Computed values

When Cd$_{3}$Mg$_{3}$SSe$_{5}$ (space group P3m1, No. 156) is calculated with PET-OMAD-S (machine-learned potential), the volume is 26.5 Å3/atom.
Experimentally, Ti2O3 (R-3c) has a volume of 10.44 Å³/atom (diffraction). We ran GGA-PBEsol on corundum-type Ti2O3 (space group R-3c) and found that its volume is 10.2 Å3/atom.
We ran LDA on In2AlN3 (space group P-3m1) (at 4 GPa) and found that its calculated E$_{g}$ is 1.50 eV.
When TiCrI$_{6}$ (space group R3, No. 146) is calculated with B3LYP, the largest single-site spin moment (m$_{max}$) is 3.198 Bohr magnetons.
As measured, La2O3 (P-3m1) has a density of 6500 kg/m³, or 6.5 g/cm³. When B-type La$_{2}$O$_{3}$ (space group C2/m, No. 12) is calculated with GGA-PBE, the ρ$_{calc}$ is 6.399 g cm⁻³, the mean NN distance is 2.402 angstrom, the a is 14.70 angstrom, the unit-cell edge length b is 3.814 angstrom, the unit-cell edge length c is 9.207 angstrom and the interaxial angle β in the conventional cell is 100.6 deg.
We ran optB86b-vdW on Si$_{2}$C$_{3}$ (space group Imma, No. 74) (under an applied pressure of 3 GPa) (remark: doubtful: the k-mesh, or the interpolation on it, may be too coarse) and found that its DOS near E$_{F}$ (about ±0.2 eV) is 0.232 states/eV per atom.
When CSi2 (space group Imm2) is calculated with GGA-PBEsol, the DOS near E$_{F}$ (about ±0.2 eV) is 0.136 states/eV per atom.
When Sr$_{2}$GaTaO$_{6}$ (space group I4/m, No. 87) (+0.5% (001) biaxial strain) is calculated with mBJ (remark: doubtful), the directional harmonic mean hole mass ⟨1/m$_{h}$*⟩⁻¹ is 1.706 m_0.